Formula, Symmetry, Case, lab value, Theory, Remark, E_form [eV per atom]
In3GaN3Sb, Pmm2, -, -, MACE-MPA-0 (machine-learned potential), -, 0.09
HfZrGe2O8, C222, -, -, SevenNet-0+D3(BJ) (machine-learned potential), -, -2.51
HfZrTi2Si8, Amm2, -, -, LDA, doubtful: it includes the strain energy of another functional's geometry, -0.69
CsPbBr3 (caesium lead bromide), Pnma, -, -, PW91, -, -1.60
MoS2 (moly disulfide), -, atomically thin sheet, -, SevenNet-l3i5 (machine-learned potential), -, -0.89
BaCaTi2O6, Amm2, -, -, PBEsol, -, -3.24
HfSiC2, R3m, -, -, PW91, doubtful: it includes the strain energy of another functional's geometry, -0.08
Na4SSe, Amm2, -, -, LDA, doubtful: it includes the strain energy of another functional's geometry, -1.01
Hg2ClI, I4mm, -, -, PBEsol, -, -0.47
TaNbCo6, P4/mmm, -, -, WC, -, -0.23
In2MnSnTe4, I-42m, -, -, LAK, doubtful: it includes the strain energy of another functional's geometry, -0.19
Cu3Au-type SnPt3, -, -, "formation enthalpy -200.8 kJ/mol (298 K, direct calorimetry)", r²SCAN+rVV10, -, -0.43
Sn2GeSi5, Cmm2, -, -, WC, doubtful: it includes the strain energy of another functional's geometry, 0.10
Ba2AuAlCl8, P4mm, -, -, PBE, doubtful: it includes the strain energy of another functional's geometry, -1.61
Ba2H3NO6, P-62m, -, -, r2SCAN, -, -1.67
LaScAl2O6, P-3m1, -, -, revTPSS, -, -3.12
rock-salt CsCl, Fm-3m, -, "CsCl (II): formation enthalpy -433 kJ/mol, or -2.244 eV/atom (298 K)", r2SCAN, -, -2.23
Tl2In2IClBr2, P4mm, -, -, PBEsol, -, -0.89
In5P4As, R3m, -, -, PBE, -, -0.24
Ga5AlN5Sb, P3m1, -, -, PBE, doubtful: it includes the strain energy of another functional's geometry, -0.45
MgCdZnO3, Cm, -, -, PBEsol, -, -1.73
InGa3B2Sb6, P3m1, -, -, optB88-vdW, -, 0.21
CuGaI3Br, Cm, -, -, LDA, -, -0.68
P2O2Se, I4/mmm, -, -, MACE-MPA-0 (machine-learned potential), -, -0.23